| Formula | Space group | Case | Functional | Remark | Result | experiment |
|---|---|---|---|---|---|---|
| CrGa4 | Im-3m | - | WC | - | calculated band gap 0.00 eV | - |
| CdSeTe5Zn5 | Cm | - | PET-MAD-S 1.6 (machine-learned potential) | - | bulk modulus K 46 GPa | - |
| CN2Ta2Zr | P3m1 | - | GGA-PBEsol | - | C33 471.1 GPa; C44 227.7 GPa; ν_H 0.271; polycrystalline longitudinal elastic wave velocity v_l 6.627 km s⁻¹; isotropic aggregate V_S 3.716 km s⁻¹; Debye temperature from elastic constants 552.0 K | - |
| BGa3P4 | P-4m2 | - | MACE-MPA-0 (machine-learned potential) | - | min. optical phonon freq. at Γ (imag. as negative) 81.03 cm⁻¹ | - |
| F6InSr | Fm-3m | - | GGA-PBEsol | - | bulk modulus K 41 GPa | - |
| AsCsZn | P6_3/mmc | - | r²SCAN | - | directionally averaged hole effective mass (harmonic mean) 0.130 m0 | - |
| Au2CdSSe2SiTe | Cm | - | r²SCAN | - | volume per atom 26.0 Å3/atom | - |
| NaLi3O2 | Pn-3m | - | PBEsol+D3(BJ) | doubtful | directionally averaged hole effective mass (harmonic mean) 1.481 m0 | - |
| Ag2ZnSiSTe3 | Cm | - | r²SCAN | - | directionally averaged hole effective mass (harmonic mean) 0.522 m0 | - |
| AsCaCdCl | R-3m | - | PET-OMAD-S+D3(BJ) (machine-learned potential) | - | min. optical phonon freq. at Γ (imag. as negative) 55.56 cm⁻¹ | - |
| Co3Cu | P4/mmm | - | r²SCAN | - | volume per atom 11.0 Å3/atom | - |
| ordered MgS0.6Se0.4 | Cm | - | r²SCAN | - | calculated band gap 3.53 eV | - |
| ScZn2 | P-62m | - | SCAN+rVV10 | doubtful: the cell isn't fully relaxed | volume per atom 16.6 Å3/atom | - |
| CuIn2LiTe4 | I-42m | - | r²SCAN | - | ρ_calc 5.319 g/cm3; ⟨d_NN⟩ 2.664 angstrom; cell parameter a 6.338 angstrom; c-axis lattice parameter 12.60 angstrom; mean distance between the lithium site and the 4 closest atoms 2.734 angstrom | - |
| ordered In0.75Ga0.25P | P3m1 | - | HSE | - | calculated band gap 1.26 eV | In0.75Ga0.25P (P63mc): band gap 1.6 eV (nanostructure, 10 K, photoluminescence assigned to band-to-band emission) |
| ordered Sn0.25Si0.75 | P-4m2 | at 2 GPa | PBEsol on HSE06 bands+SOC | doubtful | isotropic average of the electron mobility at T = 300 K 2033 cm² V⁻¹ s⁻¹; electron mobility in the ab plane at 300 K 1417 cm² V⁻¹ s⁻¹; 300 K electron mobility along the crystallographic c-axis 3264 cm² V⁻¹ s⁻¹; hole mobility μ_h at 300 K (averaged over directions) 3644 cm² V⁻¹ s⁻¹; μ_h in the basal plane at 300 K 3639 cm² V⁻¹ s⁻¹; μ_h along c at 300 K 3654 cm² V⁻¹ s⁻¹ | - |
| Cd7S2Se3Te2 | R3m | - | Stillinger-Weber (force field) | - | C44 26.80 GPa; ν_H 0.266; polycrystalline longitudinal elastic wave velocity v_l 3.963 km s⁻¹; isotropic aggregate V_S 2.237 km s⁻¹; Debye temperature from elastic constants 242.6 K | - |
| AgRhRuZr | F-43m | - | r2SCAN-L | - | enthalpy of formation -0.15 eV per atom | - |
| BaLi2Na2P2 | R-3m | - | vdW-DF-cx | - | calculated band gap 0.86 eV | - |
| AlIn2Ti2Zr | I4/mmm | - | PET-OMat-S (machine-learned potential) | - | C44 74.10 GPa; ν_H 0.272; polycrystalline longitudinal elastic wave velocity v_l 5.011 km s⁻¹; isotropic aggregate V_S 2.805 km s⁻¹; Debye temperature from elastic constants 346.6 K | - |
| AlBaNbO6Sr | F-43m | - | vdW-DF3-opt1 | doubtful: the cell and its end members may not have kept one structure | enthalpy of mixing ΔH_mix from the Fm-3m end members Sr2AlNbO6 and Ba2AlNbO6 8.814 meV atom⁻¹ | - |
| CaWO4 | P2/c | +1.6% biaxial strain in the (100) plane | DD-RSH-CAM | - | calculated lowest direct bandgap 6.608 eV | - |
| ZrNbRu2 | P4/mmm | - | GGA-PBEsol | without LO-TO splitting | highest-frequency Γ mode without LO–TO splitting 232 cm⁻¹ | - |
| BCr | Cmcm | - | PBEsol+SOC | - | density of states within about 0.2 eV of the Fermi energy 0.670 states/eV per atom | - |